Within DFT-r2SCAN, TiVO4 (P21/c) (+1.5% biaxial strain in the (001) plane) is found to have a largest local magnetic moment (spin contribution) of 0.988 Bohr magnetons.
WTiSSe$_{3}$ (P3m1) was studied in GFN1-xTB (tight binding), where its D(E) averaged from about 0.2 eV below to about 0.2 eV above E$_{F}$ equals 0.263 states/eV per atom, its VRH shear modulus G equals 16.50 GPa, its Hill Young's modulus E$_{H}$ equals 44.83 GPa, its C$_{11}$ equals 132.4 GPa, its C$_{12}$ equals 34.67 GPa and its C$_{13}$ equals 20.04 GPa.
Within DFT-PBE, a two-dimensional structure of ordered TiCl$_{1.5}$Br$_{1.5}$ (remark: doubtful) is found to have a valence band maximum below the vacuum level of 5.2 eV.
Within CHGNet 0.3.0+D3(BJ) (machine-learned potential), Cd$_{2}$AsCl (R3m) (+1.2% biaxial strain in the (0001) plane) (remark: doubtful: it relaxed to a cell whose proportions differ from the given one's by over 8%) is found to have an average volume per atom of 28 A^3/atom.
β-iron monoboride (Pnma) (+2% biaxial strain in the (001) plane, other dimensions held) was studied in DFT-PBE (remark: doubtful), where its strain energy equals 12.22 meV/atom.
Ba$_{3}$NbTi$_{2}$O$_{9}$ (P4/mmm) was studied in LAK (remark: doubtful), where its D(E) averaged from about 0.4 eV below to about 0.4 eV above E$_{F}$ equals 0.193 states/eV per atom.
Within DFT-r2SCAN, beta-Zr$_{2}$N$_{2}$S (+3% uniaxial strain along [1-100], other dimensions held) is found to have an electron effective mass of 0.44 m_0.
Within MACE-MPA-0 (machine-learned potential), Pb$_{2}$CGe (P-4m2) is found to have a lowest optical-branch frequency at the BZ center (negative for an imaginary mode) of 57.35 cm-1.
A two-dimensional structure of NbSe$_{2}$ (niobium(IV) selenide) (+1.5% biaxial strain in its plane) was studied in MACE-MPA-0 (machine-learned potential), where its strain energy equals 4.503 meV/atom and its average in-plane stress (tensile positive) equals 1.360 N/m.
Within GFN1-xTB (tight binding), ordered InP$_{0.5}$As$_{0.5}$ (P-4m2) (+1.5% uniaxial strain along [001]) is found to have a lowest optical-branch frequency at the BZ center (negative for an imaginary mode) of 34.76 cm-1.
GeF$_{2}$ (germanium(II) fluoride) (P4$_{1}$2$_{1}$2) was studied in DFT (LDA), where its average volume per atom equals 14 A^3/atom. Experiment gives GeF2 (P212121) a volume of 16.73 Å³/atom (diffraction).
Within DFT-PBEsol, Ta$_{3}$AlC$_{4}$ (Cmmm) is found to have a computed energy band gap of 0.0 eV.
Within DFT (LDA), Zn$_{5}$S$_{3}$SeTe (R3m) is found to have a formation enthalpy of -0.7 eV/atom.
c-boron nitride (at 4.5 GPa) was studied in DFT-PBEsol, where its computed energy band gap equals 4.3 eV. In the lab, BN (cubic, F-43m) at ambient pressure shows a band gap of 6.1 eV.
PbGa2O4 (Ama2) was studied in DFT-PBEsol, where its cell length a equals 8.564 Å, its unit-cell parameter b equals 9.368 Å, its c-axis lattice parameter equals 5.253 Å, its crystal density equals 6.472 g/cm^3 and its nearest-neighbor distance averaged over all atoms equals 1.905 Å. As measured, it has a = 8.575, b = 9.424, c = 5.22 Å (diffraction, on the paper's own axes).
VCo2Si6 (P-3m1) was studied in MACE-MPA-0 (machine-learned potential), where its C$_{44}$ equals 86.64 GPa, its Poisson's ratio (Voigt–Reuss–Hill average) equals 0.301, its aggregate compressional wave velocity V$_{P}$ equals 6.895 km s⁻¹, its polycrystalline transverse sound velocity equals 3.682 km s⁻¹ and its elastic Debye temperature θ$_{D}$ equals 511.7 K.
WSSe (R3m) was studied in DFT (LDA), where its formation enthalpy equals -0.8 eV/atom.
Within LAK, MgPbO$_{2}$ (P4mm) is found to have an electron effective mass of 0.54 m_0.
Within DFT-PBEsol, ordered Hf$_{0.75}$Zr$_{0.25}$Se$_{2}$ (P-42m) is found to have a formation enthalpy of -1.1 eV/atom.
Within PET-OMat-S (machine-learned potential), YBiCr$_{2}$O$_{6}$ (R3) (remark: without LO-TO splitting) is found to have a highest phonon wavenumber at q = 0 (without LO–TO splitting) of 612 cm-1.
Within DFT-PBEsol, ZrTa$_{4}$C$_{5}$ (C2/m) is found to have an average volume per atom of 11 A^3/atom.
RbH2PO4 (P21/m) was studied in MACE-MPA-0 (machine-learned potential), where its relative total energy (P21/c phase taken as zero) equals 6.74 meV/atom.
Within DFT-PBEsol, TaNbO$_{5}$ (Pm) (+2% biaxial strain in the (001) plane) is found to have an average volume per atom of 14 A^3/atom.
Within PBE+U, V$_{7}$MnO$_{12}$ (R-3) is found to have a net spin moment of 0.9 μ_B/atom.
NbReGe$_{2}$Si$_{2}$ (Cm) (-0.5% biaxial strain in the (001) plane) was studied in DFT-PBEsol, where its average volume per atom equals 14 A^3/atom.
fcc cadmium metal was studied in DFT-PBEsol, where its crystal density equals 9.006 g/cm^3. In experiments on Cd (γ), the density is 8650 kg/m³.
Cs$_{4}$PdNiAs$_{4}$ (C2/m) was studied in PET-OMat-S (machine-learned potential), where its VRH shear modulus G equals 8.59 GPa, its Hill Young's modulus E$_{H}$ equals 21.66 GPa, its Poisson's ratio (Voigt–Reuss–Hill average) equals 0.260, its aggregate compressional wave velocity V$_{P}$ equals 2.356 km s⁻¹, its polycrystalline transverse sound velocity equals 1.341 km s⁻¹ and its elastic Debye temperature θ$_{D}$ equals 136.2 K.
ordered Hg$_{0.5}$Zn$_{0.5}$Te (R3m) (+1.2% biaxial strain in the (11-20) plane) was studied in MACE-MPA-0 (machine-learned potential) (remark: without LO-TO splitting), where its highest phonon wavenumber at q = 0 (without LO–TO splitting) equals 151 cm-1.
Within PET-OMat-S+D3(BJ) (machine-learned potential), ScSbSTe$_{2}$ (R3m) is found to have a lowest optical-branch frequency at the BZ center (negative for an imaginary mode) of 53.72 cm-1.
C$_{3}$Si (P3m1) (+3.6% shear strain between [0001] and [1-100]) was studied in DFT-PBEsol, where its nearest-neighbor distance averaged over all atoms equals 1.640 Å, its shortest Si–X distance (X in the first shell) equals 1.776 Å and its maximum first-shell bond length around silicon equals 1.904 Å.
Within PW91, Ag (elemental silver) is found to have an average volume per atom of 18 A^3/atom. In experiments on it, the volume is 17.05 Å³/atom (293 K, diffraction).
Li2SrTa2S7 (I4/mmm) (on the lattice of Li2SrTa2Se7) was studied in DFT-PBE, where its D(E) averaged from about 0.4 eV below to about 0.4 eV above E$_{F}$ equals 0.143 states/eV per atom.